First-principles data

HSEsol run on Ti2N2O (Cmc21), -3% uniaxial strain along [100] finished: calculated bandgap = 3.10 eV
HSE06@PBE run on Al3As4B (#38), -1.5% biaxial strain in the (100) plane finished: calculated bandgap = 1.15 eV
DFT-LDA run on CdO6Sn2Zn (#146), +1.5% biaxial strain in the (10-10) plane finished: calculated E_g (direct) = 1.316 eV
r2SCAN meta-GGA run on TiC (titanium(IV) carbide) (#186) (remark: doubtful) finished: relative permittivity ε_r (electronic contribution, averaged over directions) = 31.52, zero-frequency electronic refractive index (directional average) = 5.614
AM05 run on wurtzite HgTe (P63mc), at 0.5 GPa finished: enthalpy relative to the P3221 phase = -42.85 meV per atom
DFT (PBEsol) run on Ti2Ru4IrAl3 (P4mm), -2.4% biaxial strain in the (001) plane (remark: doubtful: the k-mesh, or the interpolation on it, may be too coarse) finished: electronic density of states near the Fermi level (within about 0.2 eV) = 0.440 states/eV per atom
r2SCAN meta-GGA run on Au4ClN (#119), at 4 GPa finished: cell parameter a = 7.007 Å, lattice constant c = 4.374 Å, mass density = 12.95 g/cm3, average nearest-neighbor distance = 2.193 Å, smallest first-neighbour distance of chlorine = 2.715 Å, longest center-to-vertex distance in the Cl coordination polyhedron = 2.715 Å
DFT (PBE) run on Zn2As2O7 (zinc pyroarsenate) (#12), +1.2% biaxial strain in the (010) plane finished: atomic volume = 12.6 A^3/atom; vs observed: unstrained Zn2As2O7 (C2/c): volume 12.13 Å³/atom (240 K, diffraction)
DFT-LDA run on GeSn4 (#166) finished: electronic density of states near the Fermi level (within about 0.2 eV) = 0.060 states/eV per atom
r2SCAN meta-GGA run on rhombohedral gallium(III) fluoride finished: bulk modulus B_0 = 49 GPa; vs observed: bulk modulus 28 GPa (powder, angle-dispersive X-ray diffraction up to 10 GPa)
r2SCAN meta-GGA run on C3Ge2Pb (#156) finished: effective mass of electrons = 0.12 mₑ
PBE+D3(BJ) run on ClINi (#160), at 2 GPa finished: atomic volume = 22.3 A^3/atom